Computed values

| Crystal | Space group | System | Theory | Remark | Atomic volume [Å3/atom] | measured |
|---|---|---|---|---|---|---|
| trigonal tin monoselenide | P3m1 | +1.2% biaxial strain in the (0001) plane | LDA | doubtful: it relaxed to a cell whose proportions differ from the given one's by over 8% | 28.5 | unstrained SnSe (Fm-3m): volume 27.27 Å³/atom (diffraction) |